Computed values

DFT-PBEsol gives RbTlTeSe4 in #8 a formation enthalpy of -0.39 eV/atom.

DFT-PBEsol predicts that WAl in #129 has a bulk modulus of 196 GPa.

DFT-r2SCAN predicts that Li3Lu2ScSe6 in #162 has a formation enthalpy of -1.87 eV/atom.

DFT-PBEsol predicts that BaPbO3 in #148 (remark: without LO-TO splitting) has a maximum zone-center phonon frequency (no LO-TO splitting) of 520 1/cm.

DFT-PBEsol predicts that LiZrRhGe in #216 has a lowest Γ-point phonon frequency excluding acoustic modes (imaginary reported as negative) of 178.7 1/cm, an average high-frequency dielectric constant of 17.80, an orientation-averaged phonon thermal conductivity at 300 K of 16.49 W m⁻¹ K⁻¹, a κ_l,avg (300 K, no isotope scattering) of 17.98 W m⁻¹ K⁻¹, a long-wavelength refractive index n_∞ averaged over polarisation directions of 4.218 and a n_e − n_o of 0.000.

DFT-r2SCAN predicts that SrHfIr2Al in #119 has an a of 4.272 Å, a lattice parameter c of 11.37 Å, a mass per unit volume of 10.84 g/cm³ and a mean NN distance of 2.760 Å.

GFN1-xTB (tight binding) predicts that ordered InP0.5As0.5 in #12 has a volume per atom of 27.7 Å3/atom.

r2SCAN50 gives Cs2Ni3Se4 in #69 a calculated direct band gap of 5.662 eV.

DFT-r2SCAN gives TaNbFe in #74 a lowest Γ-point phonon frequency excluding acoustic modes (imaginary reported as negative) of -34.74 1/cm.

PET-OMat-S (machine-learned potential) predicts that ScAgZnSn in Pmmm has a G_Hill of 34.33 GPa, an aggregate Young's modulus Y (VRH) of 89.17 GPa, a Poisson's ratio (Voigt–Reuss–Hill average) of 0.299, a longitudinal sound velocity v_l (polycrystalline) of 4.097 km/s, a polycrystalline transverse sound velocity of 2.195 km/s and a θ_D from the mean sound velocity of 270.6 K.

PET-OMAD-S (machine-learned potential) gives TiNbVBi in #139 ((100) plane strained biaxially by +1%, remaining dimensions unchanged) (remark: without LO-TO splitting) a maximum zone-center phonon frequency (no LO-TO splitting) of 231 1/cm.

In the lab, SnI2 (layered 2H-PbI2 type (1T) monolayer, P-3m1) shows a band gap of 2.94 eV (monolayer, film, scanning tunnelling spectroscopy). rev-vdW-DF2 predicts that SnI2 in #166 has a calculated direct band gap of 1.680 eV.